DFT results

According to DD-r2SCANH with spin-orbit coupling, B10Ba2O17 (#2) (geometry optimized with r2SCAN) has a theoretical smallest direct gap of 9.89 eV.
At the PBE0 level, tremolite Ca2H2Mg5O24Si8 shows a theoretical smallest direct gap of 7.60 eV.
According to r2SCAN0, Li2In2GeSe6 (Cc) has a theoretical smallest direct gap of 3.15 eV. Measurements on it find an optical gap of 2.3 eV (at an unstated temperature).
At the r2SCAN meta-GGA level, zabuyelite (dilithium carbonate) shows a theoretical smallest direct gap of 5.93 eV. Experimentally, it has an optical gap of 7.5 eV (roughly, between 7.1 and 7.6 eV by the onset's assumed shape, at 295 K, by reflection electron energy loss spectroscopy).
According to HSE06, corrected for spin-orbit coupling, BiMg2O6V (#62) has a theoretical smallest direct gap of 4.37 eV.
At the HSE06+D3 level, titanium(II) bromide (#164) shows a theoretical smallest direct gap of 2.62 eV.
At the HSEsol level, chalcopyrite copper gallium ditelluride shows a theoretical smallest direct gap of 1.40 eV. As measured, it has a band gap of 1.23 eV (chalcopyrite).
According to B3LYP, EuKPSe4 (#11) (geometry: r2SCAN-rVV10) has a theoretical smallest direct gap of 1.76 eV. As measured, it has an optical gap of 1.88 eV (at an unstated temperature).
According to r2SCANh, α-iron tetraphosphide (#14) (geometry optimized with r2SCAN) has a theoretical smallest direct gap of 2.01 eV. As measured, it has a band gap of 0.32 eV (monoclinic, 300 K, thermal gap, twice the resistivity activation energy, resistivity vs temperature).
At the HSE06 hybrid DFT level, Zn3P2S8 (P-4n2) shows a theoretical smallest direct gap of 3.59 eV. In experiments on it, the band gap is 3.12 eV (optical).
According to AM05, KBOC (#160) has a theoretical smallest direct gap of 5.50 eV.
At the revPBE level, Ba2InSbSe5 (#36) shows a theoretical smallest direct gap of 1.26 eV.
At the LAK level, CsOH (Cmc21) shows a theoretical smallest direct gap of 4.43 eV.
According to B3LYP, CaSiN2 (Pbca) (on the r2SCAN structure) has a theoretical smallest direct gap of 5.21 eV. Experimentally, it has an optical gap of 4.16 eV (orthorhombic, powder, diffuse reflection spectrum).
According to HSE06+D3, Mn5O12Si3 (#230) (remark: D3 may have made this false) has a theoretical smallest direct gap of 2.91 eV.
At the r2SCAN+D4 level, TbInO3 (P63cm) (remark: 4f levels left out) shows a theoretical smallest direct gap of 2.80 eV.